DFT results

In3GaAl2Sb6 (Cm), +1.2% uniaxial strain along [100] by PBEsol -> largest In–ligand distance in the first coordination shell 2.836 Å, mean ε_trans -0.275 %
ZnIn2TiN4 (P-6m2) by LDA -> m_h* (harmonic average over directions) 0.981 mₑ
Hf2TiS5Se, sheet by PBE -> CBM depth below vacuum 5.51 eV
CoTa2 (No. 225), at the lattice parameters of CoCu2 by PBEsol -> total magnetic moment per atom 0.00 μB/atom
PdFe (Pm-3m), on the lattice of CoFe by PBE -> calculated electronic band gap 0.00 eV
Ti2TaHfSi4 (No. 47), (001) in-plane biaxial strain of +1% by PET-MAD-S 1.6 (machine-learned potential) -> strain energy per atom 1.764 meV/atom, direction-averaged in-plane stress σ_ip (positive for tension) 1.819 GPa
Cr3Ge (Pm-3n), -2% biaxial strain in the (001) plane by PBE -> mean density of states in a window of roughly ±0.2 eV centred on E_F 0.755 states/eV per atom, strain energy per atom 16.46 meV/atom, direction-averaged in-plane stress σ_ip (positive for tension) -10.65 GPa
AlBN2 (No. 59), pressurized to 6 GPa by LDA -> calculated electronic band gap 3.03 eV
HfZrO4 (No. 65), uniaxial [001] strain of +1.6% by PBEsol -> a-axis length 6.791 Å, lattice parameter b 6.806 Å, cell parameter along the c axis 3.272 Å, density 7.329 g cm⁻³, mean nearest-neighbour distance 2.082 Å, shortest O–neighbor distance in the first coordination shell 2.069 Å
Al4PSb3 (P-4m2) by PBEsol -> wavenumber of the lowest-lying optical phonon at the Brillouin zone centre (negative if imaginary) 54.37 cm^-1
Sn2SiGeO8 (No. 1), (010) in-plane biaxial strain of +1.6% by r2SCAN -> calculated electronic band gap 3.19 eV
Sr2MgReO6 (No. 225) by PBEsol (remark: doubtful) -> formation energy from the elements -2.70 eV/atom
Cd2HgZnSe4 (No. 8) by PET-OMat-S (machine-learned potential) (remark: without LO-TO splitting) -> highest-frequency Γ mode without LO–TO splitting 195 cm^-1
cuprite (Cu2O), uniaxial [111] strain of +1.5% by PBEsol -> volume per atom 12.8 Å3/atom [expt.: unstrained Cu2O (Pn-3m): volume = 12.97 Å³/atom (diffraction)]
Cd3ZnSe4 (Cm), +2% biaxial strain in the (010) plane, other dimensions held by GLLB-SC -> average electron effective mass 0.10 mₑ
TaSiAs (No. 129) by PET-OMAD-S (machine-learned potential) -> wavenumber of the lowest-lying optical phonon at the Brillouin zone centre (negative if imaginary) 103.4 cm^-1